First-principles data

## MgSn (P4/mmm)
PBEsol results
volume per atom: 23 A^3/atom

## hexagonal LiF (P6_3mc, hexagonal)
r²SCAN results
volume per atom: 10 A^3/atom
experimental value: LiF (Fm-3m): volume 8.17 Å³/atom (diffraction)

## cubic Si(CN2)2 (Pn-3m, cubic)
r²SCAN+rVV10 results
volume per atom: 21 A^3/atom

## tetragonal ordered K0.5Na0.5AuH3 (I-4m2, tetragonal)
r²SCAN results
volume per atom: 13 A^3/atom

## Ca2AuIn (Fm-3m)
PBE results
volume per atom: 26 A^3/atom

## Nb2S3Cl4 (P1)
r²SCAN+rVV10 results
volume per atom: 23 A^3/atom

## monoclinic AuBr2Cl (C2/m, monoclinic)
r²SCAN+rVV10 results
volume per atom: 30 A^3/atom

## rhombohedral KSr3PaO6 (R-3c, rhombohedral)
r²SCAN results
volume per atom: 17 A^3/atom

## orthorhombic Ba2HgGe2 (Cmmm, orthorhombic)
r²SCAN results
volume per atom: 32 A^3/atom

## BaPtN (P42/mmc)
r²SCAN results
volume per atom: 21 A^3/atom

## monoclinic CaPO3 (C2/m, monoclinic)
r²SCAN results
volume per atom: 13 A^3/atom

## ZrTiTe2 (P-6m2)
r²SCAN+rVV10 results
volume per atom: 23 A^3/atom

## tetragonal Ti2Ga3 (P4/m, tetragonal)
r²SCAN+rVV10 results
volume per atom: 15 A^3/atom
experimental value: volume 15.84 Å³/atom (diffraction)

## CsBiO2 (C2/c)
r²SCAN+rVV10 results
volume per atom: 23 A^3/atom

## tetragonal AgCuSe2 (P-4m2, tetragonal)
r²SCAN results
volume per atom: 23 A^3/atom

## BeBrCl (C2/m)
r²SCAN+rVV10 results
volume per atom: 24 A^3/atom